We ran r2SCAN meta-GGA on Ag2ScGaSe2Te2 in C2 (remark: without LO-TO splitting) and found that its highest-frequency Γ mode without LO–TO splitting is 277 cm-1.
When Zn3InO4 in I-42m is calculated with SevenNet-0 (machine-learned potential) (remark: without LO-TO splitting), the highest-frequency Γ mode without LO–TO splitting is 436 cm-1.
We ran DFT (PBEsol) on In4N3Sb in R3m (remark: without LO-TO splitting) and found that its highest-frequency Γ mode without LO–TO splitting is 582 cm-1.
We ran DFT (PBEsol) on Ca4N2HI in R-3m (remark: without LO-TO splitting) and found that its highest-frequency Γ mode without LO–TO splitting is 775 cm-1.
When LiMgLaPd2 in I-4m2 (+0.8% axial strain in the [100] direction) is calculated with PET-OMAD-S (machine-learned potential) (remark: without LO-TO splitting), the highest-frequency Γ mode without LO–TO splitting is 404 cm-1.
We ran DFT (PBEsol) on Cu2In2S3Te in C2 (+2.4% shear strain between [100] and [010]) (remark: without LO-TO splitting) and found that its highest-frequency Γ mode without LO–TO splitting is 303 cm-1.
When ordered Ge0.2Si0.8 in I-4m2 is calculated with HSE06 hybrid DFT (remark: without LO-TO splitting), the highest-frequency Γ mode without LO–TO splitting is 511 cm-1.
When Zr2CoNi in P21/m ((001)-plane biaxial strain: +1%, cell clamped out of plane) is calculated with r2SCAN meta-GGA (remark: without LO-TO splitting), the highest-frequency Γ mode without LO–TO splitting is 209 cm-1.
We ran MACE-MPA-0 (machine-learned potential) on TiMn2Ga in Fm-3m (-2.4% (001) biaxial strain) (remark: without LO-TO splitting) and found that its highest-frequency Γ mode without LO–TO splitting is 255 cm-1.
We ran BLYP on YTlPbI6 in P312 (remark: without LO-TO splitting) and found that its highest-frequency Γ mode without LO–TO splitting is 143 cm-1.
When L12 PtNi3 (+0.5% (001) biaxial strain) is calculated with MEAM (force field) (remark: without LO-TO splitting), the highest-frequency Γ mode without LO–TO splitting is 276 cm-1.
We ran DFT (PBEsol) on ordered Ca3In0.5Ga0.5O in Fm-3m (at 1 GPa) (remark: without LO-TO splitting) and found that its highest-frequency Γ mode without LO–TO splitting is 342 cm-1.
We ran PET-OMAD-S (machine-learned potential) on ordered Ga0.25Al0.75As0.5P0.25Sb0.25 in Pm (remark: without LO-TO splitting) and found that its highest-frequency Γ mode without LO–TO splitting is 398 cm-1.
When 2H-Ag (+1% (11-20) biaxial strain) is calculated with GFN1-xTB (tight binding) (remark: without LO-TO splitting), the highest-frequency Γ mode without LO–TO splitting is 152 cm-1.
When SrZnC2O6 in R-3 ((10-10)-plane biaxial strain: +1.5%, cell clamped out of plane) is calculated with DFT (PBEsol) (remark: without LO-TO splitting), the highest-frequency Γ mode without LO–TO splitting is 1391 cm-1.
We ran rVV10 on IBrCl2 in P-1 (at 2 GPa) (remark: without LO-TO splitting) and found that its highest-frequency Γ mode without LO–TO splitting is 287 cm-1.
When BiFeO3 in Pm is calculated with DFT (PBEsol) (remark: not the ground state; without LO-TO splitting), the highest-frequency Γ mode without LO–TO splitting is 618 cm-1. Experiment gives BiFeO3 (rhombohedral R3c) a highest zone-centre phonon of 525 cm⁻¹ (bulk sample, E mode, Raman spectroscopy).
When Cu6SnWSe4S4 in Imm2 (+0.8% (010) biaxial strain) is calculated with r2SCAN meta-GGA (remark: without LO-TO splitting), the highest-frequency Γ mode without LO–TO splitting is 427 cm-1.
We ran PBEsol+D3(BJ)-ATM on ZnRh2In in Fm-3m (remark: without LO-TO splitting) and found that its highest-frequency Γ mode without LO–TO splitting is 222 cm-1.
When wolframite-type MgWO4 is calculated with PET-OMAD-S (machine-learned potential) (remark: without LO-TO splitting), the highest-frequency Γ mode without LO–TO splitting is 896 cm-1. Experimentally, it has a highest zone-centre phonon of 916.8 cm⁻¹ (wolframite, highest Raman-active mode (Ag); infrared modes not listed, Raman spectroscopy).
When CsCl-type FeSi (+1% (110) biaxial strain) is calculated with DFT (PBEsol) (remark: without LO-TO splitting), the highest-frequency Γ mode without LO–TO splitting is 339 cm-1. As measured, unstrained FeSi (cubic B20, P213) has a highest zone-centre phonon of 454 cm⁻¹ (single crystal, 4 K, far-infrared reflectivity).
When YTeBr in P4/nmm is calculated with DFT (PBEsol) (remark: without LO-TO splitting), the highest-frequency Γ mode without LO–TO splitting is 195 cm-1.
When InGa5P5Sb in P3m1 (+2.4% biaxial strain in the (0001) plane, other dimensions held) is calculated with DFT (PBEsol) (remark: without LO-TO splitting), the highest-frequency Γ mode without LO–TO splitting is 355 cm-1.
We ran BLYP on NbNi2 in I4/mmm (remark: without LO-TO splitting) and found that its highest-frequency Γ mode without LO–TO splitting is 210 cm-1.